Simulation summary

Compound	Symmetry	Case	observed	Functional	Remark	Result
Nb$_{3}$Ru$_{4}$Sn	#166	-	-	DFT-r2SCAN	doubtful: the average over energy may be far from the value at the Fermi level itself, and can even change the other way	electronic DOS in a window of about ±0.2 eV centered on the Fermi energy 1.147 states/eV per atom
AlCs$_{3}$F$_{6}$	#139	-	-	DFT (LDA)	doubtful: it includes the strain energy of another functional's geometry	formation energy -3.29 eV/atom
Al$_{3}$Co$_{3}$MoNb	#25	-	-	DFT-HSE06	-	electronic DOS in a window of about ±0.2 eV centered on the Fermi energy 0.312 states/eV per atom; degree of spin polarisation around E$_{F}$ 31.43 %; maximum local spin moment 2.087 μB
V3Co4Ge4	Immm	-	-	PET-OMat-S (machine-learned potential)	-	compression modulus 166 GPa
Sr2ScIn3O8	R-3m	-	-	DFT-PBEsol	without LO-TO splitting	top zone-centre optical mode 587 cm⁻¹
Ba2ScRuO6	Fm-3m	-	-	PBEsol+DMFT	not the ground state	max. long-lived d moment (PM state) 2.316 μB; maximum short-time (τ = 0) d-shell moment 2.638 μB
CoHf$_{4}$Ru$_{3}$	#47	+0.5% biaxial strain in the (001) plane	-	PET-OMat-S (machine-learned potential)	-	strain energy per atom 0.805 meV atom⁻¹; average of the two in-plane principal stresses (tension taken as positive) 1.523 GPa
C$_{8}$O$_{4}$Se$_{2}$	#58	at 0.5 GPa	C8O4Se2 (Pnnm) at ambient pressure: volume = 15.39 Å³/atom (diffraction)	HSE06+D3	-	atomic volume 15.1 Å3/atom
Th4N2As2SO	C222	-	-	DFT-PBEsol	-	m$_{e}$* 0.32 m₀
BaSSrTe	#160	-	-	DD-r2SCANH+SOC	-	theoretical bandgap energy 2.73 eV
CaSnZn	#194	-	-	DFT-PBEsol	-	electronic DOS in a window of about ±0.2 eV centered on the Fermi energy 0.228 states/eV per atom
BCo	#62	+0.75% biaxial strain in the (100) plane	-	DFT-r2SCAN	-	longest B–X distance (X = first-shell neighbor) 2.130 Å; relative change in the (100) interplanar spacing -0.775 %
CdPb$_{4}$S$_{3}$Se$_{2}$	#160	+1.5% biaxial strain in the (11-20) plane, other dimensions held	-	DFT-HSE06	-	theoretical bandgap energy 1.15 eV
RhNiCu2Al4	Imma	-	-	LDA (VWN)	doubtful: it includes the strain energy of another functional's geometry	relative energy vs. Amm2 ordering -0.179 meV atom⁻¹
CuNiPdSn	#47	-	-	r2SCAN-L	-	electronic DOS in a window of about ±0.2 eV centered on the Fermi energy 0.446 states/eV per atom; average electron speed at the Fermi level 5.797 10⁵ m/s
Ba$_{3}$Bi$_{2}$C$_{7}$	#139	-	-	MACE-MPA-0 (machine-learned potential)	-	formation energy 1.89 eV/atom
AuC$_{4}$Nb$_{8}$Sn$_{3}$	#44	at 1.5 GPa	-	r2SCAN+SOC	-	atomic volume 15.5 Å3/atom
Sr2TiMoO6	Fm-3m	-	-	WC	-	electronic DOS in a window of about ±0.2 eV centered on the Fermi energy 0.315 states/eV per atom
thortveitite-type As$_{2}$Cu$_{2}$O$_{7}$	-	+1.6% uniaxial strain along [001]	-	HSEsol	-	maximum local spin moment 0.769 μB
LaNaO$_{6}$Ti$_{2}$	#123	-	-	AM05	doubtful: it includes the strain energy of another functional's geometry	formation energy -3.16 eV/atom
BrClLa$_{2}$O$_{8}$P$_{4}$	#139	-	-	DFT-PBEsol	-	atomic volume 13.7 Å3/atom
Hf$_{3}$NiSb$_{2}$Zr$_{3}$	#189	-	-	DFT-r2SCAN	-	formation energy -0.65 eV/atom
BCuS$_{2}$	#4	+0.75% uniaxial strain along [001]	-	DFT-PBEsol	-	strain energy per atom 0.380 meV atom⁻¹; axial stress under uniaxial loading (tensile positive) 1.128 GPa
AgBaGa$_{2}$Pb	#44	-	-	DFT-r2SCAN	-	formation energy -0.38 eV/atom